Computed values

formula, space group, case, functional, remark, result, experimental value
Tl3U3VS8 (thallium uranium vanadium sulfide), "R-3m, #166", -, HSE06 hybrid DFT, -, calculated band gap 0.6 eV, -
Bi2MgTiO6 (bismuth magnesium titanium oxide), "R3, #146", -, r2SCAN meta-GGA, -, rms vibrational amplitude of bismuth along a single axis at T = 0 K 0.033 Å; rms vibrational amplitude of magnesium along a single axis at T = 0 K 0.049 Å; rms vibrational amplitude of titanium along a single axis at T = 0 K 0.039 Å; rms vibrational amplitude of oxygen along a single axis at T = 0 K 0.058 Å, -
S3Sb2, "C2/m, #12", "point defect Mn_Sb, most favourable growth environment for this defect, position 4i, (x, y, z) = (0.25, 0, 0.68)", r2SCAN+rVV10 with HSE06 band edges, -, defect formation energy of the +4 charge state for E_F at the valence band edge 1.30 eV; defect formation energy of the +3 charge state for E_F at the valence band edge 1.04 eV; defect formation energy of the +2 charge state for E_F at the valence band edge 0.80 eV; defect formation energy of the +1 charge state for E_F at the valence band edge 0.66 eV; defect formation energy of the 0 charge state for E_F at the valence band edge 0.90 eV, -
Nb2V3Mn intermetallic, "R-3m, #166", -, r2SCAN meta-GGA, -, mean spins by Hirshfeld partitioning (Mn) 0.87 μB, -
Cl4NRe, "I4, #79", -, r2SCAN+rVV10, -, rms vibrational amplitude of rhenium along a single axis at T = 298 K 0.109 Å; rms vibrational amplitude of nitrogen along a single axis at T = 298 K 0.137 Å; rms vibrational amplitude of chlorine along a single axis at T = 298 K 0.149 Å, -
La3IrBiO (lanthanum iridium bismuth oxide), "P2_1/m, #11", Mössbauer signal from 193Ir nuclei, r2SCAN+rVV10, -, Mössbauer quadrupole splitting of iridium -1.96 mm/s; EFG V_zz (Ir) -11.7 ×10²¹ V/m²; η_Q(Ir) 0.74, -
tetragonal NbAs(001) deposited on orthorhombic SrGd2O4(001), -, -, r2SCAN+rVV10, -, minimum distance across the interface d_min 2.22 Å; interface dipole Δ 0.78 eV, -
bilayer with In2Se3-up on top of BiTeI, -, -, r2SCAN+rVV10 with HSE06 band edges, -, conduction band offset (In2Se3-up relative to BiTeI) -0.034 eV, -
CrNi3Ir intermetallic, "P2_1/m, #11", Mössbauer signal from 193Ir nuclei, r2SCAN meta-GGA, -, Mössbauer quadrupole splitting of iridium 0.37 mm/s; EFG V_zz (Ir) 2.36 ×10²¹ V/m²; η_Q(Ir) 0.27, -
K2NaNp2O7 (potassium sodium neptunium oxide), "Cmc2_1, #36", -, r2SCAN meta-GGA, -, mean atomic volume 17 Å³ per atom, -
Ba4Ti3O10 (barium titanium oxide), "Fmm2, #42", "point defect La_Ba, growth environment most conducive to this defect, lattice site 8c (0, 0.07, 0)", r2SCAN with HSE06 band edges, further charges may be stable, defect formation energy of the +1 charge state for E_F at the valence band edge -3.39 eV, -
AgCrTiS4, P2/m, -, r2SCAN meta-GGA, -, critical temperature for antiferromagnetic order 32 K; magnetic ordering temperature in the mean-field approximation 59 K; Curie–Weiss temperature 25 K; maximum magnon velocity 2.4 km/s, -
FePt9Al2, P4/mmm, -, r2SCAN + spin-orbit coupling, -, magnetocrystalline anisotropy constant 0.75 MJ/m³; MCA energy 0.82 meV per magnetic atom, -
B12ClCs3H12, "R-3m, #166", 300 K, r2SCAN meta-GGA, -, percentage share of four-phonon interactions in the scattering of heat-conducting phonons 16; percentage contribution of tunneling to thermal conductivity 14, -
AuBa4I2Sb, "P2/m, #10", -, r2SCAN+rVV10, -, formation energy per atom -1.4 eV atom⁻¹, -
Na4CdU3N8 (sodium cadmium uranium nitride), "R-3m, #166", "point defect Na_Cd, at the chemical potentials of the host's decomposition phases", r2SCAN with HSE06 band edges, -, defect formation energy at mid-gap -0.54 eV, -
GeN3Sr3, "R-3, #148", -, r2SCAN shifted to the HSE06 gap, -, direct absorption coefficient at 589 nm 5.3 per μm; maximum theoretical PV efficiency for a 0.5-micrometer-thick absorber (direct absorption only) 18.8 %, -
InTa6Cl18 (indium tantalum chloride), "R-3, #148", -, HSE06 hybrid DFT, -, calculated min. direct gap 0.71 eV; calculated SOC-corrected band gap 0.69 eV, -
alpha-V2O5, Pmmn, Co on V's site, r2SCAN+rVV10 with HSE06 band edges, -, acceptor ionization energy (0/-) 2.23 eV; E_c − ε(0/-) 1.04 eV; ε(-/2-) − E_v 2.54 eV; E_c − ε(-/2-) 0.73 eV, -
CaV4O10 (calcium vanadium oxide), "Pmm2, #25", -, r2SCAN+U, -, rms displacement of O along the a axis at 298 K 0.099 Å; rms displacement u_rms of O along [010] at T = 298 K 0.097 Å; √⟨u_c²⟩ of O at 298 K 0.123 Å, -
corundum-type V2O3, R-3c, -, DFT-LDA, -, mean atomic volume 9 Å³ per atom, volume 9.91 Å³/atom (diffraction)
F-43m InAs(100) on Pa-3 PtAs2(100), -, -, r2SCAN+rVV10 with HSE06 band edges, -, valence band offset (InAs relative to PtAs2) -0.14 eV, -
Sr2AgF6, P-1, -, r2SCAN meta-GGA, -, m_e* 30.00 m_e, -
CrPd4Au intermetallic, "C2/m, #12", Mössbauer signal from 197Au nuclei, r2SCAN meta-GGA, -, Mössbauer quadrupole splitting of gold 0.80 mm/s; EFG V_zz (Au) 7.32 ×10²¹ V/m²; η_Q(Au) 0.40, -
Nb2Pd3Se8 (niobium palladium selenide), "Pbam, #55", "point defect V_Pd, on the 2a site, fractional coordinates 0, 0, 0", HSE06 hybrid DFT, further charges may be stable, ε(2+/0) − E_v 0.47 eV; E_c − ε(2+/0) 0.54 eV; acceptor ionization energy (0/-) 0.70 eV; E_c − ε(0/-) 0.31 eV, -
koettigite (Zn3(AsO4)2·8H2O), -, p-type conduction, HSE06 + spin-orbit coupling, "The holes are so heavy that they may hop rather than move in bands, which the calculation assumes", absolute Seebeck coefficient S(T = 900 K) at doping level N = 1e+18 cm⁻³ 816 μV/K; absolute Seebeck coefficient S(T = 900 K) at doping level N = 1e+19 cm⁻³ 618 μV/K; absolute Seebeck coefficient S(T = 900 K) at doping level N = 1e+20 cm⁻³ 420 μV/K; absolute Seebeck coefficient S(T = 900 K) at doping level N = 1e+21 cm⁻³ 225 μV/K, -
Mn3Zn7 intermetallic, "C2/m, #12", -, r2SCAN + spin-orbit coupling, -, magnetocrystalline anisotropy constant 0.080 MJ/m³; MCA energy 0.023 meV per magnetic atom; anisotropy field B_a 0.23 T; κ (magnetic hardness) 0.36; theoretical limit of the magnetic energy product (BH)_max 119 kJ/m³, -
YZn3N3 (yttrium zinc nitride), "P6_3/mmc, #194", -, GW (G0W0 from r2SCAN), -, calculated band gap 2.0 eV, -
Mg2NiAu4 intermetallic, "I4/mmm, #139", -, r2SCAN meta-GGA, -, EFG V_zz (Ni) 0.01 ×10²¹ V/m²; EFG V_zz (Au) 23.6 ×10²¹ V/m², -
Mn3Pd12Pt, P4/mmm, -, r2SCAN meta-GGA, -, EFG V_zz (Pt) -5.53 ×10²¹ V/m²; η_Q(Pt) 0.00, -
cubic GaSb(110)/orthorhombic SnS(100) heterointerface, -, -, r2SCAN+rVV10 with HSE06 band edges, this method missed its lab check, conduction band offset (GaSb relative to SnS) -0.10 eV, -
F4O5Sr3Ti2, "I4/mmm, #139", -, r2SCAN + spin-orbit coupling, -, "S (undoped, 900 K) -198 μV/K", -